Simulation summary

ordered AlTe0.5Se0.5, two-dimensional crystal by PBE+D3(BJ) (remark: doubtful) => electron affinity (EA) 3.5 eV
Li2HfO3 (space group C2/m), (100) surface, 4.7 Å film by rVV10 => electron affinity (EA) 1.7 eV
boron nitride (space group P-6m2), two-dimensional crystal, 3 ML by rVV10 => electron affinity (EA) 1.4 eV [experiment: BN (cubic, F-43m): electron affinity -0.3 eV]
Pb6S5Se (space group P-3m1), (10-10) surface, 3.7 Å film by LAK => electron affinity (EA) 3.4 eV
AlAs2Ga2P (space group P3m1), (11-20)-oriented surface, slab thickness = 7.9 Å by DFT (LDA) => electron affinity (EA) 4.2 eV
scheelite zirconium germanate, (001)-oriented surface, slab thickness = 10.7 Å by DFT (PBE) => electron affinity (EA) 3.9 eV
Bi4S3Te3 (space group Cm), (010) surface, 8.4 Å film by hybrid DFT (HSE06) => electron affinity (EA) 3.8 eV
ordered GaP0.25As0.75 (space group R3m), (11-20)-oriented surface, slab thickness = 10.1 Å by DFT (PBEsol) => electron affinity (EA) 4.1 eV
Al2AsGaP2 (space group P3m1), (11-20)-oriented surface, slab thickness = 3.9 Å by DFT (PBE) => electron affinity (EA) 3.7 eV
rocksalt tin selenide (space group Fm-3m), (001)-oriented surface, slab thickness = 17.8 Å by hybrid DFT (HSE06) => electron affinity (EA) 3.8 eV [experiment: SnSe (orthorhombic (GeS-type, Pnma)): electron affinity 4.03 eV ((100) face, photoemission plus optical absorption)]
β-silicon nitride, (0001)-oriented surface, slab thickness = 5.9 Å by DFT (PBE) => electron affinity (EA) 3.9 eV [experiment: Si3N4 (amorphous): electron affinity 2.1 eV]
SSeSn, thin film exposing the (110) face, approximately 8 Å thick, {100} in cubic notation, with tellurium replacing the outermost sulfur by DFT (r2SCAN) => electron affinity (EA) 4.9 eV
ordered Sn0.25Si0.75 (space group R3m), (11-20)-oriented surface, H-terminated 8.1 Å slab by DFT (PBE) => electron affinity (EA) 3.5 eV
Al2NP (space group R3m), (11-20)-oriented surface, slab thickness = 8.6 Å by DFT (r2SCAN) => electron affinity (EA) 4.2 eV
LaScTe3 (space group P3m1), two-dimensional crystal, 1-layer slab by hybrid DFT (HSE06) (remark: doubtful) => electron affinity (EA) 3.8 eV
Ge2Si (space group Pmn21), (100)-oriented surface, H-terminated 8.0 Å slab by hybrid DFT (HSE06) => electron affinity (EA) 3.0 eV
WMoTe4, sheet by DFT (PBE) => electron affinity (EA) 3.7 eV
AlCdInO4 (space group R3m), (11-20)-oriented surface, slab thickness = 6.6 Å by DFT (PBEsol) => electron affinity (EA) 4.8 eV
ordered Sn0.5Ge0.5 (space group P63mc), (10-10)-oriented surface, H-terminated 11.1 Å slab by DFT (LDA) => electron affinity (EA) 4.0 eV
Cd4I3Br3Cl2, sheet by DFT (r2SCAN) (remark: doubtful) => electron affinity (EA) 3.6 eV
ordered ZnS0.5Se0.5 (space group R3m), (11-20)-oriented surface, slab thickness = 4.0 Å by DFT (PBE) => electron affinity (EA) 3.4 eV
BiO2Rb (space group C2/c), (001)-oriented surface, slab thickness = 7.6 Å by r2SCAN+D3(BJ) => electron affinity (EA) 2.2 eV
AlGaS3 (space group C2/m), (010)-oriented surface, slab thickness = 3.6 Å by HSE06@PBE => electron affinity (EA) 3.8 eV
ordered CuIn0.5Ga0.5O2 (space group P-3m1), (10-10)-oriented surface, slab thickness = 5.4 Å by DFT (PBEsol) => electron affinity (EA) 4.6 eV
HScTe3Zn2 (space group P-6m2), (11-20)-oriented surface, slab thickness = 3.9 Å by DFT (r2SCAN) => electron affinity (EA) 4.7 eV
β-hafnium nitride bromide, two-dimensional crystal, 3 ML by PBE+D3(BJ) => electron affinity (EA) 4.2 eV
ordered Sn0.5Ge0.5SSe (space group P2/m), two-dimensional crystal, 3 ML by HSE03 => electron affinity (EA) 5.5 eV
ordered Zn0.5Hg0.5Se0.5Te0.5 (space group R3m), (11-20)-oriented surface, slab thickness = 8.6 Å by DFT (PBEsol) => electron affinity (EA) 4.1 eV
3C-silicon carbide (space group F-43m), (110)-oriented surface, H-terminated 7.7 Å slab by DFT (LDA) => electron affinity (EA) 3.3 eV
rocksalt rubidium hydride (space group Fm-3m), (110)-oriented surface, slab thickness = 6.3 Å by DFT (PBEsol) => electron affinity (EA) 1.2 eV
AsGaIn2Sb2 (space group Imm2), (010)-oriented surface, slab thickness = 6.6 Å by DFT (r2SCAN) => electron affinity (EA) 4.6 eV
rhombohedral tungsten disulfide, two-dimensional crystal, 5 ML by DFT (PBE) (remark: doubtful) => electron affinity (EA) 3.9 eV